Computed values

According to GGA-PBE, Hf3ZrO8 in Pmm2, orthorhombic (+1.6% (001) biaxial strain) has a mean atomic volume of 12 Å³ per atom. At the GGA-PBEsol level, VMnAl2B2 in Amm2, orthorhombic shows a mean atomic volume of 10 Å³ per atom. At the EDIP (force field) level, 4H-SiC in P63mc shows a mean atomic volume of 10 Å³ per atom. Experiment gives SiC (R3m) a volume of 10.35 Å³/atom (diffraction). According to LDA, Ti4CN3 in Cmmm, orthorhombic (+1% (001) biaxial strain) has a mean atomic volume of 9 Å³ per atom. According to PBE+D2, rock-salt ZrN has a mean atomic volume of 12 Å³ per atom. When it is measured, the volume is 11.99 Å³/atom (diffraction). At the PET-OMat-S (machine-learned potential) level, MnPd2Sb in P4/mmm, tetragonal (ordered, space group P4/mmm, 33% unlike pairs) shows a mean atomic volume of 17 Å³ per atom. Experiment gives MnPd2Sb (Fm-3m) a volume of 16.48 Å³/atom (diffraction). According to LDA, InGa3Te2Se2 in P3m1, trigonal (under an applied pressure of 2 GPa) has a mean atomic volume of 26 Å³ per atom. At the PET-MAD-S 1.6 (machine-learned potential) level, low quartz (SiO2) shows a mean atomic volume of 13 Å³ per atom. Experiment gives it a volume of 12.58 Å³/atom (diffraction). At the GGA-PBEsol level, HfZr2NbO8 in Pmm2, orthorhombic (+1% (001) biaxial strain) shows a mean atomic volume of 11 Å³ per atom. According to GGA-PBEsol, rock-salt ZrC has a mean atomic volume of 13 Å³ per atom. Measurements on ZrC (Fm-3m) find a volume of 12.98 Å³/atom (298 K, diffraction). According to r²SCAN, Si8C5Ge3 in Cm, monoclinic has a mean atomic volume of 14 Å³ per atom. At the MACE-MPA-0 (machine-learned potential) level, HfZrTi2O8 in C222, orthorhombic (ε_[001] = +1.2%, uniaxial) shows a mean atomic volume of 13 Å³ per atom. At the MACE-MPA-0 (machine-learned potential) level, BaGeO3 in P2_12_12_1, orthorhombic shows a mean atomic volume of 18 Å³ per atom. According to GGA-PBE, TmFeGe3 in Pm-3m, cubic has a mean atomic volume of 17 Å³ per atom. At the r²SCAN level, Na3As-type Rb3Sb shows a mean atomic volume of 49 Å³ per atom. According to r²SCAN, Pt2HgTe3 in P-3m1, trigonal (-3% (0001) biaxial strain) has a mean atomic volume of 25 Å³ per atom.